With PBE, we obtain for a 2D sheet of Pt2S2TeSe (remark: doubtful) an E_vac − E_CBM of 5.1 eV.

Calculations on a (11-20)-oriented surface of CuPt-ordered GaInP2 (slab thickness = 4.0 Å) with LDA yield an E_vac − E_CBM of 3.9 eV.

With PBEsol, we obtain for a (010)-oriented surface of monoclinic V2CaO6 in C2/m (slab thickness = 3.7 Å) an E_vac − E_CBM of 4.7 eV.

With PBE+D3(BJ), we obtain for the (110) surface of RbCl in Pm-3m (16.5 Å film) an E_vac − E_CBM of 1.1 eV. As measured, RbCl (Fm-3m) has an electron affinity of 0.5 eV (film, photoelectric yield with synchrotron radiation).

With r2SCAN, we obtain for the (010) surface of ZrO2 in Pca21 (10.1 Å film) an E_vac − E_CBM of 3.5 eV. Experiment gives ZrO2 (phase not stated) an electron affinity of 2.07 eV.

With HSE06, we obtain for a 2D sheet of tetragonal SnPbO2 in P4mm (2 layers thick) (remark: doubtful) an E_vac − E_CBM of 4.3 eV.

With PBE+D3, we obtain for a (001)-oriented surface of cubic KF in Fm-3m (slab thickness = 21.2 Å) an E_vac − E_CBM of 0.7 eV.

With r2SCAN, we obtain for a 2D sheet of brucite-type H2NiO2 (3 layers thick) an E_vac − E_CBM of 0.8 eV.

With LDA, we obtain for a sheet of Ge2TeSe in Pmc21 (3 layers) (remark: doubtful) an E_vac − E_CBM of 3.9 eV.

With PBE, we obtain for a (10-10)-oriented surface of trigonal K2Sb2HfS6 in P-3 (slab thickness = 11.7 Å) an E_vac − E_CBM of 2.4 eV.

Calculations on the (100) surface of Ga2AlAsSb2 in Imm2 (8.5 Å film) with PBE yield an E_vac − E_CBM of 4.1 eV.

With PBE, we obtain for a (110)-oriented surface of cubic GaAgCs2F6 in Fm-3m (slab thickness = 6.4 Å) an E_vac − E_CBM of 3.6 eV.

With HSE06@PBE, we obtain for a 2D sheet of orthorhombic TlI in Cmcm (2 layers thick) an E_vac − E_CBM of 2.6 eV. Experimentally, TlI (Cmcm) has an electron affinity of 3 eV (p-type).

With PBE, we obtain for a (100)-oriented surface of tetragonal HfZrSe4 in I-4m2 (slab thickness = 10.5 Å) an E_vac − E_CBM of 5.2 eV.

With PBE+D3, we obtain for a (111)-oriented surface of antifluorite Na2S (slab thickness = 7.5 Å) an E_vac − E_CBM of 1.1 eV.

With PBE0@PBE, we obtain for a (100)-oriented surface of monoclinic NbHfNO3 in P21 (slab thickness = 9.9 Å) an E_vac − E_CBM of 3.5 eV.

Calculations on a sheet of WMoO6 in Pmn21 (1 layer) with HSE06@PBE (remark: doubtful) yield an E_vac − E_CBM of 7.1 eV.

With WC, we obtain for a 2D sheet of SnSSe (remark: doubtful) an E_vac − E_CBM of 5.2 eV.

Calculations on a (10-10)-oriented surface of wurtzite ZnTe in P63mc (slab thickness = 11.1 Å) with PBEsol yield an E_vac − E_CBM of 3.5 eV. In the lab, ZnTe (cubic, F-43m) shows an electron affinity of 3.5 eV.

Calculations on the (001) surface of rock-salt CsBr in Fm-3m (7.2 Å film) with revPBE+D3(BJ) yield an E_vac − E_CBM of 1.1 eV.

With LDA, we obtain for a (010)-oriented surface of orthorhombic Al2GaP3 in Imm2 (slab thickness = 11.7 Å) an E_vac − E_CBM of 4.5 eV.

Calculations on the (001) surface of Pb3SSe2 in Immm (12.8 Å film) with revTPSS yield an E_vac − E_CBM of 3.7 eV.

With HSE06@PBE, we obtain for the neutral Se vacancy in a sheet of GaSe (36-atom supercell) (remark: doubtful: differences from other cells or methods may come from unequal k-meshes, smearings or other settings) an E_vac − E_CBM of 4.5 eV.

With LDA, we obtain for a (11-20)-oriented surface of rhombohedral NbNaO3 in R3c (slab thickness = 11.0 Å) an E_vac − E_CBM of 4.3 eV.